Simulation summary

Calculations on Pb<sub>7</sub>Pt<sub>2</sub>Sn in Cm (biaxially strained by -0.5% in the (001) plane) with DFT-PBEsol yield a distance from Pt to its farthest first-shell neighbor of 2.940 Å and an ε<sub>zz</sub> (z normal to the (001) plane) of 0.466 %.
With PBE+D3(BJ), we obtain for InTe<sub>4</sub>V in P2/m (biaxially strained by +0.75% in the (001) plane) an a-axis lattice constant of 6.072 Å, a unit cell dimension b of 3.684 Å, a c lattice constant of 7.388 Å, a ρ of 6.838 g/cm3, a mean distance to the closest neighbouring atom of 2.724 Å and a smallest first-neighbour distance of tellurium of 2.658 Å.
Calculations on Zn3Mn in Pm-3m with DFT-PBEsol (remark: not the ground state) yield a volume of 13.0 Å³/atom. As measured, it has a volume of 14.38 Å³/atom (diffraction).
With DFT-PBEsol, we obtain for Ni<sub>3</sub>O<sub>6</sub>Te in R3 (biaxially strained by -2% in the (0001) plane) (remark: doubtful: the gap is so narrow that the bands may be inverted) a conduction-band effective mass of 0.45 m0.
Calculations on Br<sub>3</sub>I<sub>3</sub>Ru<sub>2</sub> in Amm2 (+2.4% (100) biaxial strain, out-of-plane dimension fixed) with rev-vdW-DF2 yield a N(E) within ~0.2 eV of E<sub>F</sub> of 0.797 states/eV per atom.
Calculations on Mn<sub>2</sub>O<sub>8</sub>SSe in Amm2 with DFT (LDA) yield a harmonic mean of the directional hole effective masses of 1.106 m0 and a max. atomic spin moment m<sub>s</sub> of 4.769 Bohr magnetons.
Calculations on Au<sub>5</sub>Bi in R32 (-0.8% [1-100] uniaxial strain) with PET-MAD-S 1.6 (machine-learned potential) (remark: doubtful: it relaxed to a cell whose proportions differ from the given one's by over 8%) yield a volume of 19.4 Å³/atom.
Calculations on BiSbTe<sub>3</sub> in R3m (+0.75% [1-100] uniaxial strain) with PBE+D3(BJ) (remark: doubtful: the gap is so narrow that the bands may be crossed or inverted) yield a calculated smallest direct gap of 0.049 eV.
With DFT-r2SCAN, we obtain for Al<sub>2</sub>O<sub>6</sub>PbZr in P4/mmm (cell parameters taken from BaAl<sub>2</sub>ZrO<sub>6</sub>) a calculated smallest direct gap of 2.943 eV.
Calculations on AuO2F6 in P-1 (at 3 GPa) with r²SCAN+D3(BJ) yield a distance from O to its farthest first-shell neighbor of 1.163 Å and a (V − V<sub>0</sub>)/V<sub>0</sub> of -8.445 %.
With DFT-r2SCAN, we obtain for HfN<sub>3</sub>TiV in P-3m1 (ordered P-3m1 structure with 33% unlike-atom pairs) a N(E) within ~0.4 eV of E<sub>F</sub> of 0.499 states/eV per atom and an E − E(P3m1 ordering) of -1.241 meV atom⁻¹.
With HSE06@PBE, we obtain for LiSbTe<sub>2</sub> in R-3m (-3% (0001) biaxial strain, out-of-plane dimension fixed) a calculated smallest direct gap of 1.184 eV.
With PBE+D3(BJ), we obtain for InTe in P6<sub>3</sub>/mmc an a-axis lattice constant of 4.314 Å, a c lattice constant of 17.58 Å, a ρ of 5.681 g/cm3, a mean distance to the closest neighbouring atom of 2.825 Å and a shortest distance between indium and a neighbouring atom of 2.789 Å. In the lab, InTe (I4/mcm) shows a density of 6.29 g/cm³ (298 K).
With rev-vdW-DF2, we obtain for As<sub>4</sub>S<sub>4</sub>SeTe in Imm2 (-3% [100] uniaxial strain) a volume of 26.2 Å³/atom.
With PET-MAD-S 1.6 (machine-learned potential), we obtain for MoRu in P-6m2 an E − E(Amm2) of -98.97 meV atom⁻¹.
Calculations on SSe<sub>5</sub>Sn<sub>4</sub>Te<sub>2</sub> in P3m1 (biaxially strained by +2% in the (0001) plane) with PBE+D3(BJ) yield a N(E) within ~0.4 eV of E<sub>F</sub> of 0.285 states/eV per atom and a ⟨σ<sub>∥</sub>⟩ (tension positive) of 1.500 GPa.
Calculations on SiSn in Fm-3m with DFT-PBEsol yield a N(E) within ~0.2 eV of E<sub>F</sub> of 0.524 states/eV per atom, an average Fermi velocity of 12.92 10⁵ m/s, a Voigt–Reuss–Hill shear modulus of 23.75 GPa, a modulus of elasticity (Hill average) of 64.43 GPa, an E − E(P3m1) of 146.1 meV atom⁻¹ and a VRH Poisson's ratio of 0.356.
With PET-OMAD-S (machine-learned potential), we obtain for AlN<sub>2</sub>Sc in C2/m a heat of formation of -1.63 eV/atom.
With DFT-PBE, we obtain for Au<sub>2</sub>LaSi<sub>2</sub> in I4/mmm a (ρλ)_c of 15.43 10⁻¹⁶ Ω m².
Calculations on O<sub>2</sub>S<sub>2</sub>Sn<sub>3</sub>Ti<sub>3</sub> in C2 with DFT-PBE yield a N(E) within ~0.2 eV of E<sub>F</sub> of 0.604 states/eV per atom, a spin polarisation of the electronic states near the Fermi level of -7.16 % and a max. atomic spin moment m<sub>s</sub> of 0.526 Bohr magnetons.
Calculations on Ag<sub>3</sub>Gd<sub>2</sub>RbTe<sub>5</sub> in Cmcm with PBE+U yield a heat of formation of -1.07 eV/atom.
With PET-OMat-S (machine-learned potential), we obtain for a nanosheet of S<sub>2</sub>Se<sub>2</sub>TiZr (uniaxial Δa/a<sub>0</sub> = +1%, with a the shortest lattice vector) a total energy per atom referenced to zero strain of 0.731 meV atom⁻¹ and a 2D uniaxial stress σ (positive in tension) of 0.618 N/m.
With DFT-PBEsol, we obtain for KI in Pm-3m (+2.4% biaxial strain in the (110) plane) a volume of 38.9 Å³/atom. As measured, unstrained KI (Fm-3m) has a volume of 43.78 Å³/atom (diffraction).
With mBJ, we obtain for KGeI3 in R3m (on the lattice of TlGeI3) a calculated smallest direct gap of 1.281 eV.